{"compound": "rhombohedral B2NP(11-20) slab", "space_group": "R3m", "system": "4.3 Å thick film", "method": "PET-OMAD-S (machine-learned potential)", "specific surface energy [J/m^2]": 1.14}
{"compound": "antifluorite magnesium germanide(111) slab", "space_group": "Fm-3m", "system": "7.4 Å thick film", "method": "LDA", "remark": "doubtful: it includes the strain energy of another functional's geometry", "specific surface energy [J/m^2]": 0.68}
{"compound": "rhombohedral perovskite lanthanum gallate", "method": "PBE+D3", "volume [A^3/atom]": 12.1, "experiment": "volume = 11.91 Å³/atom (diffraction)"}
{"compound": "SnF4", "space_group": "I4/mmm", "method": "rev-vdW-DF2", "calculated direct band gap [eV]": 3.255}